Compound & Space group & System & observed & Method & Remark & Calculated band gap [eV] \\
\hline
BaO$_8$SeV$_2$ & Pnma & - & band gap = 2.13 eV (powder, UV-vis diffuse reflectance) & vdW-DF3-opt2 & - & 1.82 \\
PtSe2 & P-3m1 & on the r2SCAN structure & PtSe2 (1T, P-3m1): band gap = 0.62 eV (film, bilayer, scanning tunneling spectroscopy) & LC-ωPBE & - & 4.82 \\
NTb & Fm-3m & - & - & r²SCAN+rVV10 & 4f levels left out & 0.27 \\
KSi2P3 & C2/c & on the r2SCAN structure & - & G0W0@r²SCAN & - & 1.98 \\
chalcopyrite CdP$_2$Si & - & - & band gap = 2.2 eV (chalcopyrite, 298 K) & DFT (PBEsol) & - & 1.24 \\
SrSn2Se4 & Fdd2 & - & - & r²SCAN+D3 & it relaxed far from the starting structure & 1.52 \\
wurtzite CdSe & - & at the r2SCAN+rVV10 geometry & band gap = 1.7 eV (bulk) & DD-r²SCANH with spin-orbit coupling & - & 1.84 \\
B$_6$ClK$_3$O$_{10}$ & R3m & - & - & DFT (PBEsol) & - & 5.37 \\
wurtzite MgTe & P6$_3$mc & at the r2SCAN+rVV10 geometry & band gap = 3.49 eV (β, wurtzite, direct) & G0W0@HSE06 & - & 4.21 \\
Ag$_2$GeIn$_2$Se$_6$ & Cc & at the r2SCAN+rVV10 geometry & optical gap = 1.59 eV (single crystal, 200 K) & LAK & - & 1.13 \\
AsBrHg$_3$S$_4$ & P6$_3$mc & based on the r2SCAN crystal structure & band gap = 2.43 eV (optical absorption) & QSGW with the vertex & - & 2.83 \\
double perovskite AgBr$_6$Cs$_2$Tl & - & - & band gap = 0.95 eV & r²SCAN-L & - & 0.00 \\